DFT results

| Crystal | Space group | System | experimental value | Functional | Volume per atom [Å³/atom] |
|---|---|---|---|---|---|
| ZrCr2CN2 | I4mm, no. 107 | (001) biaxial strain, ε = -2.4% | - | DFT (PBEsol) | 9.5 |
| TaMo | Pm-3m | +1% biaxial strain in the (111) plane | - | DFT (PBE) | 17.0 |
| HfZr3O8 | R-3m | at 7.5 GPa | - | DFT (PBE) | 10.8 |
| CoCu | P3m1 | - | - | MACE-MPA-0 (machine-learned potential) | 11.4 |
| defect chalcopyrite CdIn2Te4 | I-4 | -0.8% uniaxial strain along [001] | unstrained CdIn2Te4 (I-4): volume 34.10 Å³/atom (diffraction) | DFT (PBE) | 37.2 |
| ZrW3S4Se4 | P-6m2, no. 187 | (0001) biaxial strain, ε = -1.2% | - | optB88-vdW | 20.5 |
| NbTiSr2O6 | Fm-3m, no. 225 | uniaxial strain ∥ [110]: +1% | - | DFT (PBEsol) | 12.4 |
| LuAgS2 | I41/amd | +0.8% biaxial strain in the (100) plane | - | DFT (PBEsol) | 20.4 |
| Al4Co | I4/m, no. 87 | uniaxial strain ∥ [001]: +0.8% | - | PET-OMat-S (machine-learned potential) | 14.2 |
| Zn2Hg2SeTe3 | Pm, no. 6 | - | - | PET-OMAD-S (machine-learned potential) | 29.7 |
| CuPdCoFe | Pmmm, no. 47 | (001) biaxial strain, ε = +1.5% | - | DFT (PBEsol) | 12.2 |
| InPdY | F-43m, no. 216 | - | - | DFT (LDA) | 22.9 |
| SrHfCO | R3m | -2.4% biaxial strain in the (0001) plane | - | DFT (PBE) | 14.6 |
| Zn5HgTe6 | Cm, no. 8 | - | - | DFT (r2SCAN) | 29.6 |
| TaNbO4 | P21/c | - | - | SevenNet-0 (machine-learned potential) | 12.2 |
| Ni3Te2 | P2_1/m, no. 11 | (001) biaxial strain, ε = +0.5% | unstrained Ni3Te2 (P21/m): volume 17.41 Å³/atom (diffraction) | revPBE | 18.0 |
| NbWZnKO6 | F-43m, no. 216 | - | - | DFT (PBE) | 12.6 |
| ordered InP0.75As0.25 | Cm, no. 8 | - | - | DFT (r2SCAN) | 26.4 |
| CdSrF2I2 | R-3m | - | - | PET-MAD-S 1.6+D3(BJ) (machine-learned potential) | 25.9 |
| InCuLiS3 | Imm2, no. 44 | under an applied pressure of 1.5 GPa | - | PET-OMAD-S (machine-learned potential) | 17.9 |
| In2Ge2O7 | Fd-3m, no. 227 | (001) biaxial strain, ε = +1% | unstrained In2Ge2O7 (C2/m): volume 12.73 Å³/atom (300 K, diffraction) | PET-OMat-S (machine-learned potential) | 11.1 |
| MnLiF3 | R-3, no. 148 | (11-20) biaxial strain, ε = -1% | - | PET-OMat-S (machine-learned potential) | 11.6 |
| GaIn3N4 | P-43m | - | - | PBEsol+D3(BJ) | 14.2 |
| Mo | Im-3m | - | volume 15.57 Å³/atom (diffraction) | DFT (PBEsol) | 15.3 |